Simulation summary

DFT (r2SCAN) gives tetragonal Si$_{2}$SnTh$_{5}$ (space group I4/mcm, no. 140) a V/N of 28.0 Å³ per atom.
DFT (r2SCAN) predicts that tetragonal CHfNNb (space group P4/mmm, no. 123) has a V/N of 11.5 Å³ per atom.
r²SCAN+rVV10 predicts that cubic Hf$_{4}$S$_{8}$Zn (space group F-43m, no. 216) has a V/N of 21.1 Å³ per atom.
r²SCAN+rVV10 predicts that Ni2TeS3 (space group R-3m) has a V/N of 18.4 Å³ per atom.
DFT (r2SCAN) gives chalcopyrite BCuSe$_{2}$ a V/N of 16.9 Å³ per atom.
r²SCAN+rVV10 predicts that rhombohedral Mg$_{2}$SSe (space group R-3m, no. 166) has a V/N of 18.9 Å³ per atom.
DFT (r2SCAN) predicts that rhombohedral GeP$_{2}$Si (space group R3m, no. 160) has a V/N of 22.3 Å³ per atom.
OFR2 predicts that cubic Be$_{5}$Co (space group F-43m, no. 216) has a V/N of 8.1 Å³ per atom.
DFT (r2SCAN) predicts that triclinic Gd$_{4}$MoO$_{24}$Sc$_{4}$W$_{3}$ (space group P1, no. 1) has a V/N of 12.3 Å³ per atom.
r²SCAN+U predicts that spinel magnesium ferrite has a V/N of 10.8 Å³ per atom. As measured, MgFe2O4 (Fd-3m) has a volume of 10.43 Å³/atom (diffraction).
DFT (PBEsol) gives trigonal V$_{2}$CH$_{2}$ (space group P-3m1, no. 164) a V/N of 7.2 Å³ per atom.
vdW-DF3-opt2 gives orthorhombic RuSe$_{8}$Ta$_{3}$ (space group Imm2, no. 44) a V/N of 21.1 Å³ per atom.